AgNbO3 in C2/c | PBE | calculated smallest direct gap 2.380 eV [experiment: AgNbO3 (Pbcm): band gap = 2.8 eV (polycrystal, UV-vis absorption)]
ZrHf3O8 in Cmmm | LDA | calculated smallest direct gap 3.766 eV
rhombohedral ordered Ba0.5Ca0.5F2 in No. 166, +1.5% biaxial strain in the (11-20) plane | PBE+D3 | calculated smallest direct gap 6.697 eV
Ge4SSe3 in P21, +2.4% uniaxial strain along [010] | rev-vdW-DF2 | calculated smallest direct gap 1.002 eV
cubic OsMg2H6 in No. 225 | r2SCAN | calculated smallest direct gap 3.783 eV
orthorhombic ZnHgCdS3 in No. 44 | PBE | calculated smallest direct gap 0.710 eV
SnSi in F-43m, -4.5% biaxial strain in the (111) plane | PBE (remark: doubtful: the gap is so narrow that the bands may be crossed or inverted) | calculated smallest direct gap 0.484 eV
trigonal ZnSiCS in No. 156 | GW (G₀W₀@PBE) | calculated smallest direct gap 3.307 eV
BaSrTi2O6 in P4/mmm, on the lattice of BaCaTi2O6 | PBEsol | calculated smallest direct gap 2.031 eV [experiment: BaSrTi2O6 (alloy, Pm-3m): smallest direct gap = 3.96 eV (film, optical transmittance)]
3C-SiC, +1% biaxial strain in the (001) plane | RPBE | calculated smallest direct gap 4.527 eV [experiment: unstrained SiC (3C, F-43m): smallest direct gap = 6.0 eV (298 K)]
tetragonal SnTi2Sr3O9 in No. 123 | HSE06 | calculated smallest direct gap 3.702 eV
CdMgF4 in Cmmm | GW (G₀W₀@PBE) | calculated smallest direct gap 7.870 eV
tetragonal ordered Cd0.8Hg0.2S in No. 119, +4.5% shear strain between [100] and [001] | PBE | calculated smallest direct gap 0.592 eV
tetragonal ordered In0.5Al0.5P in No. 115 | GLLB-SC | calculated smallest direct gap 2.891 eV [experiment: In0.5Al0.5P (alloy, F-43m): smallest direct gap = 2.69 eV (film, 5 K)]
rhombohedral ordered CdSe0.5Te0.5 in No. 160 | BLYP (remark: doubtful: the gap is so narrow that the bands may be crossed or inverted) | calculated smallest direct gap 0.026 eV
rock-salt LiCl in Fm-3m | GW (G₀W₀@PBE) | calculated smallest direct gap 8.782 eV [experiment: band gap = 9.4 eV]
zinc-blende BeO, -1.6% biaxial strain in the (111) plane | WC | calculated smallest direct gap 7.652 eV [experiment: unstrained BeO (wurtzite, P63mc): band gap = 10.6 eV]
orthorhombic Cr2MoSi6 in No. 21, -0.8% biaxial strain in the (001) plane | PBE | calculated smallest direct gap 0.478 eV
orthorhombic ordered Na0.5Li0.5C in No. 44, +2% biaxial strain in the (010) plane | B3LYP | calculated smallest direct gap 5.309 eV
tetragonal Al2YLaO6 in No. 121, +1% biaxial strain in the (100) plane | PBE0@PBE | calculated smallest direct gap 6.083 eV
monoclinic Al3As2Sb in No. 8, on the lattice of Ga3As2Sb | LDA | calculated smallest direct gap 0.485 eV
Sb2S3 in R-3m, -1.5% biaxial strain in the (0001) plane, other dimensions held | r2SCAN+D3(BJ) | calculated smallest direct gap 0.318 eV [experiment: unstrained Sb2S3 (Pnma): smallest direct gap = 1.72 eV (single crystal, optical absorption)]
orthorhombic Li2SiO3 in No. 36, -3.6% biaxial strain in the (001) plane | rSCAN | calculated smallest direct gap 6.435 eV
Si2N2O in Cmc21, +4.5% shear strain between [001] and [100] | HSE06@PBE | calculated smallest direct gap 6.366 eV
ordered W0.5Mo0.5Se2, sheet, on the lattice of WMoS4 | LDA | calculated smallest direct gap 1.388 eV
orthorhombic Ge5Si in No. 44, +1.5% biaxial strain in the (001) plane, other dimensions held | HSE06@PBE | calculated smallest direct gap 0.797 eV
cubic Rh4ZnMgO8 in No. 216 | PBEsol+U | calculated smallest direct gap 0.896 eV
rhombohedral Al2Te3 in No. 146, +3% shear strain between [1-100] and [0001] | HSE06@PBE | calculated smallest direct gap 1.302 eV [experiment: unstrained Al2Te3 (hexagonal, P63mc): band gap = 2.3 eV]
orthorhombic ordered Sn0.5Si0.5O2 in No. 65 | BLYP | calculated smallest direct gap 1.025 eV
orthorhombic Ti2SrPbO6 in No. 25, on the lattice of BaSrTi2O6 | PBEsol0 | calculated smallest direct gap 4.245 eV
cubic ordered AlSb0.25P0.75 in No. 215 | HSE06@PBE | calculated smallest direct gap 1.221 eV
rhombohedral ordered AlSe0.5S0.5 in No. 160, on the lattice of Ga2SeS | GW (G₀W₀@PBE) | calculated smallest direct gap 3.099 eV